Crystal & Symmetry & Theory & Result & lab value \\
\hline
Lu2O3 & Fddd & DFT-PBE & mean atomic volume 15 Å³/atom & Lu2O3 (I213): volume 13.94 Å³/atom (diffraction) \\
ilmenite-type manganese metastannate & - & r2SCAN+U & mean atomic volume 12 Å³/atom & volume 12.02 Å³/atom (diffraction) \\
ZrCo2Be2 & I4/mmm & DFT-r2SCAN & mean atomic volume 12 Å³/atom & - \\
ferroelectric LiNbO3 & R3c & DD-r2SCANH with spin-orbit coupling & energy by which the lowest direct gap exceeds the band gap with the DD-r2SCANH functional 0.09 eV & - \\